Calculated properties

Q: What does DFT-PBEsol give for ZrRuGe2Si2 (space group C2)?
A: The average distance from the Ru site to its 10 nearest neighbors is 2.729 Å.

Q: What does DFT-PBE give for PdIn (space group Pm-3m)?
A: The bulk modulus is 112 GPa.

Q: What does LDA (VWN) give for MgZnO2 (space group Cm, no. 8) (ordered Cm structure with 44% unlike-atom pairs) (remark: doubtful: it includes the strain energy of another functional's geometry)?
A: The energy measured from that of the Cm ordering with an unlike-pair fraction of 56% is 1.230 meV/atom.

Q: What does DFT-PBEsol give for 10H-SiC (space group P3m1) (-3.6% uniaxial strain along [0001])?
A: The calculated lowest direct band-gap energy E_dir is 2.977 eV.
As measured, unstrained SiC (3C, F-43m) has a smallest direct gap of 6.0 eV (298 K).

Q: What does CHGNet 0.3.0+D3(BJ) (machine-learned potential) give for Mg2ZnO3 (space group Immm, no. 71) (+4.5% equibiaxial strain in (001))?
A: The strain energy Es is 32.47 meV/atom and the half-trace of the in-plane stress tensor (compression negative) is 11.69 GPa.

Q: What does r2SCAN+rVV10 give for PdNiGeSi (space group Pm, no. 6)?
A: The D(E) averaged from about 0.2 eV below to about 0.2 eV above EF is 0.242 states/eV per atom.

Q: What does DFT-PBE give for Ni2SeTe (space group P-3m1, no. 164)?
A: The ρ is 7.914 g cm⁻³, the mean nearest-neighbour distance is 2.566 Å, the lattice parameter along the a axis is 3.877 Å, the unit-cell parameter c is 10.45 Å and the average distance from the Ni site to its first coordination shell is 2.591 Å.

Q: What does DFT-r2SCAN give for a sheet of NbWS4?
A: The D(E) averaged from about 0.2 eV below to about 0.2 eV above EF is 0.413 states/eV per atom.

Q: What does DFT-PBEsol give for NaBiF2Br2 (space group P4mm, no. 99) (-1% equibiaxial strain in (001)) (remark: without LO-TO splitting)?
A: The highest Γ-point phonon frequency is 298 1/cm.

Task: estimate the AM05 result for a sheet of CuC2N2Se2 (at the lattice parameters of CuC2N2S2).
Answer: workfunction 5.4 eV

Task: estimate the DFT-r2SCAN result for rhombohedral tungsten disulfide.
Answer: calculated Eg 1.0 eV
In experiments on WS2 (R3m), the optical gap is 2.07 eV (3R).

Q: What does PET-OMat-S (machine-learned potential) give for In4PAs3 (space group Pmm2) (+2.4% biaxial strain in the (001) plane)?
A: The average volume per atom is 29 Å^3/atom.

Task: estimate the MACE-MPA-0 (machine-learned potential) result for D019 Ti3Ga.
Answer: average volume per atom 16 Å^3/atom
When Ti3Ga (P63/mmc) is measured, the volume is 16.54 Å³/atom (diffraction).

Q: What does DFT (LDA) give for V6PN2 (space group P312)?
A: The D(E) averaged from about 0.2 eV below to about 0.2 eV above EF is 0.678 states/eV per atom.

Task: estimate the DFT-PBEsol result for Ga2PAs (space group Cm) (+1.5% uniaxial strain along [100]).
Answer: average volume per atom 22 Å^3/atom

Task: estimate the PBE+D3(BJ) result for SnMoSe2S2 (space group P-6m2, no. 187).
Answer: ΔEf -0.4 eV atom⁻¹

Q: What does PET-MAD-S 1.6 (machine-learned potential) give for Li2TaNbO6 (space group R-3, no. 148) (+2% equibiaxial strain in (0001))?
A: The average volume per atom is 11 Å^3/atom.

Task: estimate the DFT-HSE06 result for cinnabar mercury telluride (+1.5% equibiaxial strain in (0001)).
Answer: calculated lowest direct band-gap energy E_dir 0.884 eV
As measured, unstrained HgTe (F-43m) has a band gap of 0 eV (a semimetal, at an unstated temperature).

Q: What does DFT (LDA) give for MgCoO2 (space group P3m1, no. 156)?
A: The average volume per atom is 11 Å^3/atom.

Task: estimate the B3LYP result for InGaAlAs3 (space group P3m1, no. 156).
Answer: calculated lowest direct band-gap energy E_dir 1.307 eV

Q: What does DFT-PBE give for Hf3Nb3Al2C4 (space group P3m1, no. 156) (at p = 8 GPa)?
A: The calculated Eg is 0.0 eV.

Q: What does revTPSS give for hcp Ta (space group P63/mmc)?
A: The average volume per atom is 18 Å^3/atom.
Experimentally, Ta (P-421m) has a volume of 18.34 Å³/atom (diffraction).

Task: estimate the SevenNet-0 (machine-learned potential) result for RuCo2NiSi8 (space group R3m, no. 160).
Answer: ΔEf -0.4 eV atom⁻¹

Task: estimate the DFT-PBE result for Li3TlTe3 (space group Pm-3m).
Answer: D(E) averaged from about 0.2 eV below to about 0.2 eV above EF 0.434 states/eV per atom, Hill shear modulus 9.74 GPa, Young's modulus (Voigt–Reuss–Hill average) 26.04 GPa, elastic stiffness coefficient c11 51.83 GPa, elastic stiffness coefficient c12 13.97 GPa and elastic stiffness coefficient c44 6.03 GPa